formula; symmetry; lab value; functional; volume [Å³ per atom]
MgBeSi2P4; P2_1, monoclinic; -; HSE06; 18.7
HgCdS2; P3m1, trigonal; -; r2SCAN+rVV10; 25.3
Ti2InSnC; P3m1; -; r2SCAN; 17.1
CaCo2Si2; I4/mmm; -; r2SCAN; 14.8
ScAsO3; P6_322, hexagonal; -; r2SCAN+rVV10; 14.4
Pt2CuAl; I4/mmm, tetragonal; -; r2SCAN; 13.7
Ti3Au2C2; P-3m1, trigonal; -; r2SCAN; 13.4
Y20Hf9N32; R32, rhombohedral; -; HSE06; 14.1
Na2ZnGeO4; I-4; Na2ZnGeO4 (Pc): volume = 13.26 Å³/atom (diffraction); r2SCAN; 13.0
K4Hf3Ti9N16; Pm, monoclinic; -; r2SCAN; 11.8
Cu5Sn4; Imm2, orthorhombic; -; r2SCAN; 17.6
Y2AlN3; Pnma, orthorhombic; -; r2SCAN; 13.0